Computed values

Compound  Symmetry  System  Functional  Remark  Result  experiment
BiNb2SbS4  P-3m1  -  PBEsol  -  density of states within about 0.2 eV of the Fermi level 0.242 states/eV per atom  -
Sc<sub>2</sub>GeHfO<sub>6</sub>  R-3, #148  3 GPa  PBEsol  -  volume 12.8 Å³ per atom  -
ScBi2AlO6  R3  -  SevenNet-0 (machine-learned potential)  -  elastic constant C44 44.59 GPa; Poisson's ratio (Hill average) 0.288; longitudinal speed of sound in a polycrystal 4.699 km/s; transverse speed of sound in a polycrystal 2.563 km/s; elastic Debye temperature 365.1 K  -
GeSi<sub>3</sub>  P2/m, #10  -0.5% uniaxial strain parallel to [100]  GFN1-xTB (tight binding)  -  lowest optical phonon at the zone centre (negative if imaginary) 67.43 cm⁻¹  -
In<sub>2</sub>Ga<sub>2</sub>AlN<sub>5</sub>  Imm2, #44  -  HSE06@PBE  -  computed smallest direct gap 1.999 eV  -
Ge2SiC  Pmm2  at 2.5 GPa  PET-OMat-S (machine-learned potential)  -  volume 16.6 Å³ per atom  -
CdZn<sub>3</sub>O<sub>4</sub>  R3m, #160  -  MACE-MPA-0+D3(BJ) (machine-learned potential)  -  formation energy -1.43 eV per atom  -
Zn<sub>4</sub>SeS<sub>3</sub>  P-43m, #215  5 GPa  LDA  -  computed smallest direct gap 2.280 eV  -
K<sub>3</sub>RbSeS<sub>4</sub>  R3m, #160  -  PBE  -  formation energy -0.69 eV per atom  -
4H-SiC  P63mc  -2.4% uniaxial strain along [0001]  PBEsol  without LO-TO splitting  highest zone-center phonon frequency 939 cm⁻¹  unstrained SiC (3C (zinc blende), F-43m): highest zone-centre phonon 797.5 cm⁻¹ (292 K, FTIR reflectance)
Sr<sub>2</sub>ScTaO<sub>6</sub>  C2/c, #15  +1% isotropic strain within the (001) plane  PBEsol  -  lattice constant a 8.058 Å; lattice constant b 8.176 Å; lattice constant c 7.936 Å; density 6.316 g/cm³; mean distance to the nearest neighbour 2.117 Å; shortest distance from Sc to its first shell of neighbours 2.071 Å  -
Sc<sub>3</sub>Ga<sub>2</sub>N<sub>5</sub>  C2/m, #12  at the lattice parameters of Sc<sub>3</sub>Al<sub>2</sub>N<sub>5</sub>  PBE  without LO-TO splitting  highest zone-center phonon frequency 622 cm⁻¹  -